DFT results

| crystal | space group | case | functional | volume [Å³ per atom] | experiment |
|---|---|---|---|---|---|
| ordered AlIn0.5Ga0.5O3 | R3 | under 4 GPa | MACE-MPA-0+D3(BJ) (machine-learned potential) | 9.7 | - |
| SrZrO3 | Cmcm | - | PBEsol | 13.8 | SrZrO3 (Pnma): volume = 13.79 Å³/atom (diffraction) |